With HSE06 hybrid DFT, we obtain for CaCd₂ZnSe₄ (space group I4̄, No. 82) a computed VBM–CBM gap of 2.3 eV.
With r2SCAN+U, we obtain for Ca₆ZnMnO₈ (space group P4/mmm, No. 123) a rigidity modulus of 82 GPa and a Young's modulus of elasticity of 202 GPa.
Calculations on Sr₂Ca₂Bi₂O (space group I4/mmm, No. 139) with r2SCAN meta-GGA yield a computed minimum vertical gap between the valence and conduction bands of 1.27 eV.
With r2SCAN+rVV10, we obtain for T2-MgAl₂C₂ (space group P3̄m1, No. 164) a bulk modulus of 145 GPa.
With r2SCAN meta-GGA, we obtain for Ca₃YIn₄ (space group Im3̄m, No. 229) a density of 5.01 g/cm3, a decomposition energy (negative if stable) of 5 meV/atom, a cohesive energy of 3.09 eV/atom and a D(E_F) of 0.46 per eV per atom.
Calculations on Ga₂BiP (space group I4̄2d, No. 122) (temperature: 300) with Boltzmann equation in PET-MAD, on a structure that the potential relaxed and DFT didn't yield a κ_C/(κ_P + κ_C) at 300 K (phonon BTE, ML potential) of 1.00 %, a fraction of the scattering of heat-carrying phonons arising from four-phonon (4ph) processes at 300 K in a Boltzmann transport calculation with a machine learning interatomic potential (MLIP) of 12.0 %, a thermal-conductivity-weighted median phonon mean free path at 300 K from the BTE with a machine-learning interatomic potential of 206.3 nm, a phonon thermal conductivity along a at 300 K from the BTE with MLIP force constants of 11.61 W m⁻¹ K⁻¹, a lattice thermal conductivity along the b axis at 300 K from the Boltzmann transport equation with a machine-learning potential of 11.61 W m⁻¹ K⁻¹ and a lattice thermal conductivity along [001] at 300 K obtained by solving the BTE with MLIP force constants of 9.08 W m⁻¹ K⁻¹.
Calculations on the beta-gallium(III) selenide (021) surface (space group Cc, No. 9) with r2SCAN+rVV10 yield a surface energy σ of 0.6 J m⁻².
Calculations on Na₂Zn₂Se₃ (space group C2/c, No. 15) with HSE06 hybrid DFT yield a computed VBM–CBM gap of 2.5 eV.
Calculations on ordered Hf₀.₅Zr₀.₅Pt₃ (space group P6₃/mmc, No. 194) with G0W0 from r2SCAN yield a τ_e at 2 eV (G₀W₀) of 19.8 fs, a G₀W₀ IMFP for 2 eV electrons of 4.2 nm, a G₀W₀ IMFP for 5 eV electrons of 1.1 nm, a hot-hole lifetime at 2 eV (G0W0) of 14.4 fs and an inelastic mean free path (IMFP) of 2 eV holes from G₀W₀ of 4.1 nm.
With r2SCAN meta-GGA, we obtain for Li₂HgSiO₄ (space group I4̄2m, No. 121) a bulk modulus of 89 GPa.
Calculations on the pyrite-type osmium diselenide (100) surface with r2SCAN meta-GGA yield an ionization energy of 5.0 eV.
With r2SCAN meta-GGA, we obtain for half-Heusler yttrium platinum antimonide a maximum electromechanical coupling coefficient k_t² of 0.6 %, a maximum longitudinal piezoelectric coefficient d_33 of 3.9 pC/N, a maximum longitudinal piezoelectric constant e_33 of 0.41 C m⁻², a maximum effective transverse piezoelectric coefficient e31,f of 0.41 C m⁻², a maximum longitudinal piezoelectric voltage coefficient of 22.4 mV m/N and a highest thin-film figure of merit for energy harvesting (e31,f²/ε) of 1.0 GPa.
With DD-r2SCANH with spin-orbit coupling, we obtain for Ba₂ZnS₃ (space group Pnma, No. 62) a computed VBM–CBM gap of 3.5 eV. In experiments on it, the band gap is 3.18 eV (powder, optical absorption spectrum).
Calculations on the TaGeH (112̄1) surface (space group P6̄m2, No. 187) with r2SCAN meta-GGA yield a surface energy σ of 1.9 J m⁻².
Calculations on HfCoAl₂ (space group Cmcm, No. 63) with r2SCAN meta-GGA yield a density of 7.93 g/cm3, a decomposition energy (negative if stable) of 20 meV/atom, a cohesive energy of 5.08 eV/atom and a D(E_F) of 0.45 per eV per atom.
Calculations on Zr2TiRh3 (space group Immm) with r2SCAN meta-GGA yield a phonon-limited resistivity at 300 K along the most conductive direction (r2SCAN, with any spin-orbit correction) of 11.54 micro-ohm cm.